| compound | symmetry | case | theory | remark | mean electron effective mass [electron masses] | measured |
|---|---|---|---|---|---|---|
| hexagonal GaInSSe | P-6m2 | - | PBE+D3(BJ) | - | 0.12 | - |
| Sr2PbZrO6 | P4/mmm | - | PBEsol | - | 0.23 | - |
| orthorhombic YScInN3 (yttrium scandium indium nitride) | Imm2 | - | SCAN | - | 0.43 | - |
| orthorhombic Na2Pd3Se4 (sodium palladium selenide) | Fddd | - | PBEsol | - | 0.40 | - |
| monoclinic AuP2SbSe6 | C2 | at the lattice parameters of AgP2SbSe6 | r2SCAN+rVV10 | - | 0.78 | - |
| rhombohedral ordered InSe0.5S0.5 | R3m | - | LDA | doubtful: the gap is so narrow that the bands may be inverted | 0.06 | - |
| montroydite (HgO) | - | [001]–[100] shear strain: +2.25% | PBE | doubtful | 1.30 | - |
| monoclinic SnSi11 (tin silicide) | Cm | - | r²SCAN | doubtful | 0.27 | - |
| cubic LiScCo4Se8 (lithium scandium cobalt selenide) | F-43m | - | LDA | - | 0.45 | - |
| cubic CdGa2S4 (cadmium gallium sulfide) | Fd-3m | - | LDA | - | 0.10 | CdGa2S4 (I-4): electron mass = 0.19 m_e (single crystal, in the basal plane, 10 K, analysis of measured exciton spectra) |
| monoclinic ordered Ge0.5Si0.5O2 | P2 | - | PBE | - | 0.50 | - |
| monoclinic Pb3ZrTi2O9 (lead zirconium titanium oxide) | Cm | under biaxial strain of -0.5% in the (001) plane | PBEsol | doubtful | 0.81 | - |
| trigonal NaAgCl2 (sodium silver chloride) | P-3m1 | -2.25% (0001) biaxial strain, out-of-plane dimension fixed | LDA | - | 0.37 | - |
| tetragonal KCsBrI | P4mm | - | LAK | - | 0.37 | - |
| tetragonal Hf2ZrTiO8 (hafnium zirconium titanium oxide) | P-42m | under biaxial strain of -1.5% in the (001) plane | LDA | - | 1.96 | - |
| rhombohedral ordered AlP0.5As0.5 | R3m | - | revPBE+D3(BJ) | - | 0.32 | - |